First-principles data

rSCAN predicts that hcp nickel in P6_3/mmc has an electronic DOS in a window of about ±0.2 eV centered on the Fermi energy of 1.920 states/eV per atom, a DOS spin polarization near E_F of -85.65 % and a maximum spin magnetic moment on a single atom of 0.794 Bohr magnetons. In experiments on Ni (Fm-3m), the ordered moment is 0.62 μB (for Ni, neutron scattering).
DFT-PBE gives ordered Hf0.5Zr0.25Ti0.25N in R3m (+1% uniaxial strain along [11-20]) an electronic DOS in a window of about ±0.2 eV centered on the Fermi energy of 0.314 states/eV per atom.
DFT-PBEsol predicts that TiTa4N5 in P-6m2 has an electronic DOS in a window of about ±0.2 eV centered on the Fermi energy of 0.311 states/eV per atom.
TPSS gives TaSiC2 in P6_3mc (+3% uniaxial strain along [1-100]) an electronic DOS in a window of about ±0.2 eV centered on the Fermi energy of 0.347 states/eV per atom.
DFT (LDA) gives Ti2AlCu in P4/mmm an electronic DOS in a window of about ±0.2 eV centered on the Fermi energy of 0.852 states/eV per atom and a mean Fermi velocity ⟨v_F⟩ of 2.779 10⁵ m/s.
PBE+SOC gives MoW6Ta in P2/m (-1% biaxial strain in the (001) plane) an electronic DOS in a window of about ±0.2 eV centered on the Fermi energy of 0.425 states/eV per atom.
PBE+D3(BJ) predicts that ordered ReS0.5SeTe0.5 in P3m1 has an electronic DOS in a window of about ±0.2 eV centered on the Fermi energy of 0.751 states/eV per atom.
DFT (LDA) gives Hf2BiKSe6 in P4/mmm (remark: doubtful) an electronic DOS in a window of about ±0.2 eV centered on the Fermi energy of 0.155 states/eV per atom.
DFT-PBEsol predicts that Al4NiPt2Co in Amm2 (+4.5% biaxial strain in the (001) plane, other dimensions held) has an electronic DOS in a window of about ±0.2 eV centered on the Fermi energy of 0.550 states/eV per atom, an energy difference ΔE with respect to the unstrained lattice of 62.48 meV atom⁻¹ and a mean in-plane stress σ_∥ (positive = tensile) of 15.12 GPa.
DFT-PBEsol gives InGaAsBi in Pmm2 (remark: doubtful) an electronic DOS in a window of about ±0.2 eV centered on the Fermi energy of 0.101 states/eV per atom.
rev-vdW-DF2 predicts that 1T-GeSe2 in P-3m1 (on the lattice of SnSe2) (remark: doubtful) has an electronic DOS in a window of about ±0.2 eV centered on the Fermi energy of 0.333 states/eV per atom.
PBE+D3(BJ) predicts that ZrMoPBr in Pmm2 (on the lattice of ZrMoPI) has an electronic DOS in a window of about ±0.2 eV centered on the Fermi energy of 0.370 states/eV per atom and a mean Fermi velocity ⟨v_F⟩ of 4.044 10⁵ m/s.